{"compound": "LaTi2B2", "space_group": "I4/mmm", "method": "SCAN", "remark": "doubtful: it includes the strain energy of another functional's geometry", "ΔH_f [eV atom⁻¹]": -0.18}
{"compound": "ordered Sc0.75In0.25N", "space_group": "Pm-3m", "method": "PET-OMat-S (machine-learned potential)", "V/N [Å3/atom]": 11.9}
{"compound": "ordered GaSb0.5PAs0.5", "space_group": "Pmm2", "method": "r2SCAN meta-GGA", "ρ_calc [g/cm^3]": 4.542, "nearest-neighbor distance averaged over all atoms [angstrom]": 2.444, "a-axis length [angstrom]": 3.952, "lattice parameter b [angstrom]": 3.984, "c lattice constant [angstrom]": 18.49, "mean Sb-site bond distance (CN = 4) [angstrom]": 2.749}
{"compound": "Au2GaPb2", "space_group": "Cmc21", "method": "r2SCAN meta-GGA", "V/N [Å3/atom]": 25.8}
{"compound": "Ba2Cu6In", "space_group": "P-3m1", "method": "PET-OMat-S (machine-learned potential)", "V/N [Å3/atom]": 20.9}
{"compound": "Cu3AsSe4", "space_group": "P-43m", "method": "DFT-LDA", "remark": "doubtful: it includes the strain energy of another functional's geometry", "ΔH_f [eV atom⁻¹]": -0.10, "measured": "Cu3AsSe4 (I-42m): formation enthalpy -150 kJ/mol, or -0.19 eV per atom (at 298 K, by electromotive force measurements)"}
{"compound": "Ta6HfRu", "space_group": "Fmmm", "method": "v2-sregTM", "D(E) averaged from about 0.4 eV below to about 0.4 eV above E_F [states/eV per atom]": 1.014}
{"compound": "AuSbS", "space_group": "C2/m", "method": "PET-OMAD-S (machine-learned potential)", "remark": "without LO-TO splitting", "highest phonon wavenumber at q = 0 (without LO–TO splitting) [cm-1]": 258}
{"compound": "Sc2Zn", "space_group": "I4/mmm", "system": "on the lattice of Sc2Ag", "method": "DFT-LDA", "theoretical E_gap [eV]": 0.00}
{"compound": "ordered Hg0.2Mg0.8Se0.4Te0.6", "space_group": "R3m", "system": "-0.8% uniaxial strain parallel to [11-20]", "method": "r2SCAN meta-GGA", "electron effective mass [m_e]": 0.15}
{"compound": "nitronium nitrate (dinitrogen pentoxide)", "system": "pressure: 2 GPa", "method": "r²SCAN+D3(BJ)", "V/N [Å3/atom]": 10.7, "measured": "N2O5 (P63/mmc) at ambient pressure: volume 11.89 Å³/atom (diffraction)"}
{"compound": "NiSbSe4", "space_group": "C2/m", "system": "at 2 GPa", "method": "PBEsol+DMFT", "maximum dynamically screened moment of a d shell in the paramagnetic state [μ_B]": 0.210, "maximum short-time (τ = 0) d-shell moment [μ_B]": 1.100, "quasiparticle mass enhancement": 1.181}
{"compound": "CsNaBr2", "space_group": "P4/nmm", "method": "HSE06 hybrid DFT", "V/N [Å3/atom]": 39.5}
{"compound": "Na2TlInI4", "space_group": "Imma", "method": "SCAN", "theoretical E_gap [eV]": 2.77}
{"compound": "Hf4InC3", "space_group": "P63/mmc", "method": "r2SCAN meta-GGA", "ΔH_f [eV atom⁻¹]": -1.04}
{"compound": "ordered Ga0.5Al0.5Se0.875S0.125", "space_group": "P3m1", "method": "DFT-LDA", "remark": "doubtful: it includes the strain energy of another functional's geometry", "ΔH_f [eV atom⁻¹]": -0.66}
{"compound": "In4GaP2Sb3", "space_group": "C2", "method": "PET-OMat-S (machine-learned potential)", "remark": "without LO-TO splitting", "highest phonon wavenumber at q = 0 (without LO–TO splitting) [cm-1]": 180}
{"compound": "33R-silicon carbide", "system": "pressure: 12 GPa", "method": "r²SCAN+D3(BJ)", "theoretical E_gap [eV]": 2.37, "measured": "SiC (33R, R3m) at ambient pressure: band gap 3.0 eV"}
{"compound": "Ba2Sr4TiO8", "space_group": "I4/mmm", "method": "DFT (PBEsol)", "median of the optical transition energies [eV]": 7.944}
{"compound": "Li2Pb2Se3", "space_group": "C2/m", "system": "on the lattice of Li2Sn2Se3", "method": "DFT (PBEsol)", "bulk modulus B [GPa]": 31}
{"compound": "ordered Hf0.5Zr0.25Ti0.25O2", "space_group": "C2/m", "system": "biaxially strained by +1% in the (001) plane", "method": "r2SCAN meta-GGA", "theoretical lowest direct bandgap [eV]": 2.899}
{"compound": "CrMnPt6", "space_group": "P4/mmm", "system": "biaxially strained by +1% in the (110) plane", "method": "r2SCAN meta-GGA", "a-axis length [angstrom]": 3.912, "c lattice constant [angstrom]": 7.878, "ρ_calc [g/cm^3]": 17.60, "nearest-neighbor distance averaged over all atoms [angstrom]": 2.740, "shortest Pt–neighbor distance in the first coordination shell [angstrom]": 2.740, "largest Pt–ligand distance in the first coordination shell [angstrom]": 2.792}
{"compound": "CoNi4Cu3", "space_group": "P2/m", "system": "biaxially strained by +2% in the (001) plane", "method": "DFT-LDA", "D(E) averaged from about 0.2 eV below to about 0.2 eV above E_F [states/eV per atom]": 1.200, "electron spin polarization in an energy window around E_F [%]": -57.36, "highest spin magnetic moment among all atomic sites [μ_B]": 1.632}
{"compound": "CaCu2O3", "space_group": "Pmmn", "system": "biaxially strained by +1% in the (001) plane", "method": "MACE-MPA-0 (machine-learned potential)", "V/N [Å3/atom]": 12.9}